With r2SCAN meta-GGA, we obtain for monoclinic GaN4Sc2Y [Cm] a bulk modulus of 178 GPa.
With MACE-MPA-0 (machine-learned potential), we obtain for orthorhombic Cu2Ni [Cmcm] a volume of 11.6 Å³ per atom.
Calculations on monoclinic F4KO2OsRb [Cm] (under 4 GPa pressure) with HSE06 hybrid DFT yield a calculated smallest direct gap of 3.205 eV.
With DFT (PBEsol), we obtain for IrO2 [Pa-3] (+3% biaxial strain in the (001) plane, other dimensions held) a density of states within about 0.4 eV of the Fermi level of 0.647 states/eV per atom, an energy relative to the unstrained cell of 36.40 meV/atom and a mean in-plane stress, positive in tension of 19.25 GPa.
Calculations on Fe7Al [I4/mmm] with MACE-MPA-0 (machine-learned potential) yield a volume of 11.9 Å³ per atom.
Calculations on cubic O3SrTl [Pm-3m] with MACE-MPA-0 (machine-learned potential) yield a longitudinal speed of sound in a polycrystal of 4.440 km/s, a transverse speed of sound in a polycrystal of 2.225 km/s and an elastic Debye temperature of 295.6 K.
With r2SCAN+D3(BJ), we obtain for monoclinic Hf2Nb2S7Te [Pm] a bulk modulus of 43 GPa.
Calculations on trigonal GaNi4SbZr2 [P-3m1] (uniaxially strained by -2% along [1-100]) with HSE06 hybrid DFT yield a density of states within about 0.2 eV of the Fermi level of 0.399 states/eV per atom, an energy relative to the unstrained cell of 3.794 meV/atom and a uniaxial stress, positive in tension of -4.228 GPa.
With DFT (PBEsol), we obtain for orthorhombic Ge3Ni2RhSc3 [Amm2] (applied [001]–[010] shear of +4.5%) a calculated band gap of 0.00 eV.
With MS-PBEl, we obtain for cubic CrMn2Pt [Fm-3m] (remark: doubtful) a calculated band gap of 0.00 eV.
Calculations on rhombohedral Sr4Te3 [R-3m] (uniaxially strained by -0.8% along [1-100]) with DFT (PBEsol) yield an energy relative to the unstrained cell of 0.282 meV/atom and a uniaxial stress, positive in tension of -0.285 GPa.
With DFT (PBEsol), we obtain for tetragonal FeIr2Mo [P4/mmm] a formation energy of -0.21 eV per atom.
Calculations on tetragonal CdMg2Se4Zn [I-42m] with HSE06 hybrid DFT yield a calculated band gap of 2.69 eV.
Experiment gives unstrained O2Pu2S (P-3m1) a volume of 18.13 Å³/atom (diffraction). Calculations on trigonal O2Pu2S [P-3m1] (uniaxially strained by +2.4% along [0001]) with DFT (PBEsol) yield a volume of 16.6 Å³ per atom.
With HSE06+D3(BJ), we obtain for triclinic SSe3Zr2 [P-1] a calculated smallest direct gap of 1.073 eV.
Calculations on triclinic CrCu4 [P-1] with PBEsol+DMFT (remark: not the ground state) yield a largest lasting moment of a d shell in the paramagnet of 3.848 μB and a largest instantaneous moment of a d shell of 4.009 μB.
With PET-OMAD-S (machine-learned potential), we obtain for Cs2LiLuI6 [Fm-3m] a bulk modulus of 14 GPa.
With DFT (PBEsol), we obtain for tetragonal Co4GeMn2Sb [P4/mmm] a density of states within about 0.2 eV of the Fermi level of 0.321 states/eV per atom and a largest spin moment on one atom of 3.319 μB.
With r2SCAN meta-GGA, we obtain for monoclinic As5B6Sb [Cm] ((001)-plane biaxial strain: -1%) a mean electron effective mass of 0.29 electron masses.
With DFT (PBEsol), we obtain for Ti5In [Cmmm] a density of states within about 0.2 eV of the Fermi level of 1.347 states/eV per atom.
Calculations on tetragonal BaCoGa6 [P4/mmm] (under 15 GPa pressure) with PBEsol+DMFT yield a largest lasting moment of a d shell in the paramagnet of 0.180 μB, a largest instantaneous moment of a d shell of 1.316 μB and a mass enhancement of the quasiparticles of 1.178.
Calculations on trigonal AgAuNi8Sn2 [P3m1] with DFT-LDA (remark: doubtful: it includes the strain energy of another functional's geometry) yield a formation energy of -0.03 eV per atom.
With HSE06 hybrid DFT, we obtain for Ta4CoRh [F-43m] (remark: not the ground state; doubtful) a formation energy of 0.67 eV per atom.
With PET-MAD-S 1.6 (machine-learned potential), we obtain for InB4P5 [R3m] a lowest optical phonon at the zone centre (negative if imaginary) of 27.18 cm⁻¹.
Calculations on hexagonal SbU [P63/mmc] (wurtzite input cell) with PET-OMat-S (machine-learned potential) yield a lowest optical phonon at the zone centre (negative if imaginary) of 27.56 cm⁻¹.
Measurements on unstrained Ag3PS4 (Pmn21) find a band gap of 2.43 eV (powder, diffuse reflectance). With SCAN+rVV10, we obtain for tetragonal Ag3PS4 [I-42m] ((001)-plane biaxial strain: -1%) a calculated band gap of 1.41 eV.
With BEEF-vdW, we obtain for trigonal Mo4Ta2W3 [P-3m1] a formation energy of -0.12 eV per atom.
With PBEsol+SOC, we obtain for orthorhombic Al6Co5Pt [Cmmm] a net magnetic moment of 0.12 μB per atom.
In experiments on C18H12 (C2/c), the volume is 9.49 Å³/atom (125 K, diffraction). With DFT-LDA, we obtain for monoclinic C18H12 [C2/c] a volume of 8.6 Å³ per atom.
Calculations on orthorhombic Co2Ni4PdPt [Pmmm] (uniaxially strained by -1% along [100]) with MS-PBEl (remark: doubtful: the cells may be in different spin or electronic states, so their differences needn't come from the stated change) yield a net magnetic moment of 0.94 μB per atom.
Calculations on Dy2Pd3ZnSi4 [P-4m2] with HISS yield a density of states within about 0.2 eV of the Fermi level of 0.231 states/eV per atom, a spin polarisation near the Fermi level of -1.55 % and a largest spin moment on one atom of 5.048 μB.
Calculations on tetragonal Mn2PtTi [P4/mmm] (up-down-up-down spin configuration) with vdW-DF-cx yield a largest spin moment on one atom of 2.063 μB and an energy relative to the parallel start of 2.816 meV per Mn atom.